{"compound": "B₂PSb", "space_group": "No. 122", "method": "PET-OMAD-S (machine-learned potential)", "mean atomic volume [Å³ per atom]": 14.3}
{"compound": "ErAuCu₄", "space_group": "No. 216", "method": "CHGNet 0.3.0 (machine-learned potential)", "mean atomic volume [Å³ per atom]": 14.9}
{"compound": "Hg₂Zn₃S₄Se", "space_group": "No. 44", "method": "r²SCAN+rVV10", "mean atomic volume [Å³ per atom]": 22.3}
{"compound": "epsilon-titanium(II) oxide", "system": "-0.8% biaxial strain in the (10-10) plane", "experiment": "unstrained TiO (Fm-3m): volume 9.11 Å³/atom (diffraction)", "method": "HSE", "mean atomic volume [Å³ per atom]": 10.0}
{"compound": "hexagonal InFeO3", "space_group": "P63/mmc", "experiment": "volume 11.67 Å³/atom (296 K, diffraction)", "method": "HSE12s", "remark": "not the ground state", "mean atomic volume [Å³ per atom]": 11.7}
{"compound": "TaNbAs₂P₂", "space_group": "No. 1", "method": "r²SCAN", "mean atomic volume [Å³ per atom]": 17.1}
{"compound": "LaYInZn", "space_group": "No. 216", "method": "HSE", "mean atomic volume [Å³ per atom]": 27.2}
{"compound": "ZrMo2C", "space_group": "P63/mmc", "method": "GGA-PBEsol", "mean atomic volume [Å³ per atom]": 14.7}
{"compound": "ilmenite CoVO₃", "space_group": "No. 148", "method": "GGA-PBEsol", "remark": "doubtful", "mean atomic volume [Å³ per atom]": 9.3}
{"compound": "Zr₃CuAu₂Ga₃Sn₃", "space_group": "No. 2", "system": "-1% biaxial strain in the (010) plane", "method": "r²SCAN", "mean atomic volume [Å³ per atom]": 18.6}
{"compound": "Ba₂Rh", "space_group": "No. 164", "method": "r²SCAN", "mean atomic volume [Å³ per atom]": 43.9}
{"compound": "Au₄CuIn", "space_group": "No. 156", "method": "r²SCAN", "mean atomic volume [Å³ per atom]": 17.4}
{"compound": "HgZn₂SeTe₂", "space_group": "No. 44", "system": "+1% uniaxial strain along [010]", "method": "Stillinger-Weber (force field)", "mean atomic volume [Å³ per atom]": 28.2}
{"compound": "ScRh₂NiB", "space_group": "No. 123", "system": "-3% biaxial strain in the (110) plane", "method": "HSE", "mean atomic volume [Å³ per atom]": 12.4}
{"compound": "MgSnF₆ (magnesium hexafluorostannate)", "space_group": "No. 12", "method": "SevenNet-0 (machine-learned potential)", "mean atomic volume [Å³ per atom]": 15.3}
{"compound": "YFeSi", "space_group": "No. 129", "method": "HSE", "mean atomic volume [Å³ per atom]": 17.4}